formula & space group & theory & remark & result & experiment \\
\hline
Cl4Cs2Hg & Pnma & LDA & - & polycrystalline shear modulus G 3.97 GPa; Young's modulus (isotropic average) 10.9 GPa; effective isotropic Poisson ratio 0.374; elastic stiffness c11 43.0 GPa; elastic stiffness c12 11.7 GPa; elastic stiffness c13 9.3 GPa & - \\
Ca2MgO7Si2 & P-421m & AM05 & - & polycrystalline shear modulus G 31.5 GPa; Young's modulus (isotropic average) 84.2 GPa; effective isotropic Poisson ratio 0.337; elastic stiffness c11 136 GPa; elastic stiffness c12 88.3 GPa; elastic stiffness c13 45.8 GPa & C11 = 175 GPa (295 K, piezoelectric resonance), C13 = 66 GPa (295 K, piezoelectric resonance) \\
B3Ca4GdO10 & Cm & r2SCAN & - & polycrystalline shear modulus G 43.7 GPa; Young's modulus (isotropic average) 115 GPa; effective isotropic Poisson ratio 0.321; elastic stiffness c11 174 GPa; elastic stiffness c12 69.4 GPa; elastic stiffness c13 84.8 GPa & - \\
KPb2Cl5 & P21/c & r2SCAN & it relaxed far from the starting structure & polycrystalline shear modulus G 12.2 GPa; Young's modulus (isotropic average) 31.4 GPa; elastic stiffness c11 44.8 GPa; elastic stiffness c12 17.9 GPa; elastic stiffness c13 20.8 GPa; elastic stiffness c33 39.4 GPa & shear modulus = 11 GPa (G44, approximate), Young's modulus = 29.9 GPa (E1, approximate) \\
YAP (AlO3Y) & - & HSE06 & - & polycrystalline shear modulus G 125 GPa; Young's modulus (isotropic average) 314 GPa; effective isotropic Poisson ratio 0.251; elastic stiffness c11 321 GPa; elastic stiffness c12 140 GPa; elastic stiffness c13 131 GPa & - \\
defect stannite HgIn2Te4 & - & AM05 & - & polycrystalline shear modulus G 13.5 GPa; Young's modulus (isotropic average) 33.8 GPa; effective isotropic Poisson ratio 0.253; elastic stiffness c11 35.5 GPa; elastic stiffness c12 21.1 GPa; elastic stiffness c13 15.3 GPa & C11 = 43.1 GPa (defect stannite, single crystal, ultrasonic pulse superposition), C12 = 25.4 GPa (defect stannite, single crystal, ultrasonic pulse superposition), C13 = 21.8 GPa (defect stannite, single crystal, ultrasonic pulse superposition) \\
rock-salt NaF & Fm-3m & optB88-vdW & - & polycrystalline shear modulus G 33.8 GPa; Young's modulus (isotropic average) 82.9 GPa; effective isotropic Poisson ratio 0.227; elastic stiffness c11 111 GPa; elastic stiffness c12 20.3 GPa; elastic stiffness c13 20.3 GPa & shear modulus = 31.3 GPa (298 K, Hill average of single-crystal elastic constants, ultrasonic), Young's modulus = 76.99 GPa (NaCl structure, polycrystal, 298 K, Voigt-Reuss-Hill average of single-crystal constants, from single-crystal elastic constants), Poisson's ratio = 0.24 (cubic, polycrystal, 293 K), C11 = 97 GPa (NaCl type, single crystal, 300 K), C12 = 23.8 GPa (NaCl type, single crystal, 300 K, adiabatic) \\
hcp Y & P63/mmc & RPBE & - & polycrystalline shear modulus G 25.4 GPa; Young's modulus (isotropic average) 62.5 GPa; effective isotropic Poisson ratio 0.231; elastic stiffness c11 73.8 GPa; elastic stiffness c12 24.1 GPa; elastic stiffness c13 19.0 GPa & shear modulus = 25.4 GPa (single crystal, Hill average of measured single-crystal constants), Young's modulus = 63.6 GPa (hcp), Poisson's ratio = 0.243 (α), C11 = 77.9 GPa (295 K, measured values compiled by Hearmon), C12 = 28.5 GPa (hcp, single crystal, 350 K), C13 = 21 GPa \\
wurtzite SZn & - & PBE+D3 & - & polycrystalline shear modulus G 32.7 GPa; Young's modulus (isotropic average) 85.8 GPa; effective isotropic Poisson ratio 0.312; elastic stiffness c11 122 GPa; elastic stiffness c12 58.3 GPa; elastic stiffness c13 44.5 GPa & shear modulus = 33.3 GPa (single crystal), Young's modulus = 87.3 GPa (single crystal), Poisson's ratio = 0.31 (single crystal), C11 = 122 GPa (single crystal, ultrasonic), C12 = 60 GPa (single crystal, ultrasonic), C13 = 50.9 GPa \\
zinc-blende BP & F-43m & vdW-DF2 & - & polycrystalline shear modulus G 158 GPa; Young's modulus (isotropic average) 349 GPa; effective isotropic Poisson ratio 0.105; elastic stiffness c11 326 GPa; elastic stiffness c12 57.8 GPa; elastic stiffness c13 57.8 GPa & shear modulus = 136 GPa, Young's modulus = 324 GPa, Poisson's ratio = 0.19, C11 = 315 GPa (cubic, single crystal, 298 K), C12 = 100 GPa (293 K) \\
Ca5(PO4)3F & P63/m & r²SCAN+D3 & - & polycrystalline shear modulus G 45.4 GPa; Young's modulus (isotropic average) 118 GPa; effective isotropic Poisson ratio 0.301; elastic stiffness c11 159 GPa; elastic stiffness c12 53.6 GPa; elastic stiffness c13 68.0 GPa & shear modulus = 46.6 GPa (fluorapatite, isotropic polycrystal average), Young's modulus = 120 GPa (single crystal), Poisson's ratio = 0.28 (apatite, powder, natural mineral, isotropic compact, extrapolated from high pressure to full density, ultrasonic wave propagation), C11 = 143.4 GPa (fluorapatite, single crystal, 298 K, natural crystal, ultrasonic pulse superposition), C12 = 46 GPa (fluorapatite, 298 K), C13 = 56 GPa (apatite) \\
Sr & Fm-3m & vdW-DF-cx & - & polycrystalline shear modulus G 7.09 GPa; Young's modulus (isotropic average) 17.8 GPa; effective isotropic Poisson ratio 0.257; elastic stiffness c11 14.9 GPa; elastic stiffness c12 10.9 GPa; elastic stiffness c13 10.9 GPa & shear modulus = 6.03 GPa (α (A1), 298 K), Young's modulus = 16 GPa (fcc), Poisson's ratio = 0.28 (fcc, polycrystal, derived from measured elastic moduli), C11 = 14.7 GPa (single crystal, 298 K), C12 = 12.04 GPa (from measured phonon spectra) \\